DFT results

| crystal | space group | case | method | remark | calculated VBM–CBM gap [eV] | experimental value |
|---|---|---|---|---|---|---|
| cubic Mg3Pd3As4 | #215 | - | DFT (PBE) | - | 0.00 | - |
| TaZrSi2 | R-3m | +2% biaxial strain in the (0001) plane, other dimensions held | DFT (PBEsol) | - | 0.00 | - |
| orthorhombic NbMoC2 | #25 | -0.5% biaxial strain in the (001) plane | r2SCAN meta-GGA | - | 0.00 | - |
| Li3Zn | Fm-3m | on the lattice of Li3Au | PW91 | - | 0.00 | - |
| trigonal LuAgZnP2 | #156 | - | DFT (PBE) | - | 0.40 | - |
| HfTi3O8 | Cmmm | +3% biaxial strain in the (100) plane | GFN1-xTB (tight binding) | - | 1.41 | - |
| rhombohedral MgCd4Se3Te2 | #160 | - | PW91 | - | 0.36 | - |
| tetragonal PdTiGe | #129 | - | SCAN | - | 0.00 | - |
| cubic SnS2 (stannic sulfide) | #227 | - | PBE+D3 | - | 1.21 | SnS2 (P-3m1): band gap 2.1 eV (n-type) |
| tetragonal IrIn3 | #136 | - | DFT-LDA | - | 0.00 | band gap 0 eV (metallic, no gap) |
| orthorhombic InGaAlAs3 | #44 | -1.5% uniaxial strain along [010] | r2SCAN meta-GGA | - | 0.69 | - |
| tetragonal LaIr2Si2 | #129 | -1% uniaxial strain along [001] | DFT (PBE) | - | 0.00 | unstrained LaIr2Si2 (P4/nmm): band gap 0 eV (a metal, no gap) |
| tetragonal La2FeAlO6 | #123 | - | HSEsol | - | 0.00 | - |
| tetragonal GeSn2N4 | #122 | at 16 GPa | HSE06@PBE | - | 2.50 | - |
| MnRhCd2 | Fm-3m | at 3 GPa | LDA (VWN) | - | 0.00 | - |
| trigonal HfSnSSe3 | #156 | +3% biaxial strain in the (0001) plane, other dimensions held | PBE+D3(BJ) | - | 0.55 | - |
| trigonal GaScN2 | #156 | on the lattice of GaAlN2 | HSE06 hybrid DFT | - | 4.45 | - |
| monoclinic HfSi3O8 | #12 | - | HSE06@PBE | - | 5.43 | - |
| BAlAs2 | P3m1 | - | HSE03 | doubtful: the step to a band edge, which was taken from another method's bands, may not hold here | 0.69 | - |
| monoclinic In6PAs5 | #6 | - | HSE06 hybrid DFT | - | 0.53 | - |
| rhombohedral BaMgSe2 | #166 | at 6 GPa | HSE06@PBE | - | 2.31 | - |
| orthorhombic Nb3TaO8 | #65 | on the lattice of Nb3VO8 | optB88-vdW | - | 0.00 | - |
| trigonal HgCd3S2Se2 | #156 | - | WC | - | 0.15 | - |
| Cd3ZnSe4 | P3m1 | - | HSE06 hybrid DFT | - | 1.69 | - |